Simulation summary

orthorhombic Sr2Ge (space group No. 62), lattice parameters set to Sr2Si values / WC / average electron effective mass 0.16 m_e
Ge3Sn8C (space group P3m1) / PBEsol / theoretical electronic band gap 0.00 eV
ZrRu3N4 (space group No. 65), under an applied pressure of 6 GPa / r2SCAN / unit-cell parameter a 5.675 angstrom / unit-cell edge length b 8.695 angstrom / c-axis length 3.273 angstrom / mass density 9.261 g cm⁻³ / mean NN distance 2.125 angstrom / distance from ruthenium to the closest atom in its first coordination shell 2.072 angstrom
Pd7Li3 (space group No. 12) / PET-OMat-S (machine-learned potential) / ΔE_f -0.30 eV atom⁻¹
Pt6AgAu (space group P4/mmm), +3% biaxial strain in the (001) plane, other dimensions held / r2SCAN-L (remark: doubtful) / energy relative to the unstrained structure 34.96 meV per atom
Rh3Co4Ti (space group No. 25) / SevenNet-0 (machine-learned potential) / volume 12.7 Å3/atom
CF4 (space group C2/c), at 2 GPa / vdW-DF-C09 / volume 10.4 Å3/atom; vs measured: CF4 (C2/c) at ambient pressure: volume = 13.28 Å³/atom (diffraction)
α-As, uniaxially strained by +2% along [1-100] / rVV10 / volume 23.9 Å3/atom; vs measured: unstrained As (R-3m): volume = 21.53 Å³/atom (diffraction)
GeSi3C3Sn (space group P3m1), -2% uniaxial strain along [0001] / WC / density of states within about 0.4 eV of the Fermi energy 0.113 states/eV per atom
NiCo6Ge (space group P-6m2), +0.75% biaxial strain in the (0001) plane / LDA / density of states within about 0.2 eV of the Fermi energy 1.288 states/eV per atom / degree of spin polarisation around E_F -63.76 % / max. atomic spin moment m_s 1.345 Bohr magnetons
tetragonal Mo2B (space group No. 140), under biaxial strain of +1% in the (001) plane / LDA / density of states within about 0.2 eV of the Fermi energy 0.746 states/eV per atom
Ac2CrAlO6 (space group No. 123) / r2SCAN+rVV10 (remark: not the ground state) / ΔE_f -3.46 eV atom⁻¹
Ag6AlSn3 (space group Cm) / PET-OMAD-S (machine-learned potential) (remark: without LO-TO splitting) / highest optical phonon frequency at Γ 239 cm^-1
Hf2ZrCo4Ge2Si2 (space group No. 71) / r2SCAN / Debye temperature from elastic constants 478.6 K
BaBiN3 (space group Pm-3m) / PBEsol / frequency of the lowest Γ-point optical mode (negative values denote imaginary frequencies) -99.91 cm^-1
Fe7Co3PdNi3 (space group No. 99) / rVV10 / magnetic moment 1.79 μB/atom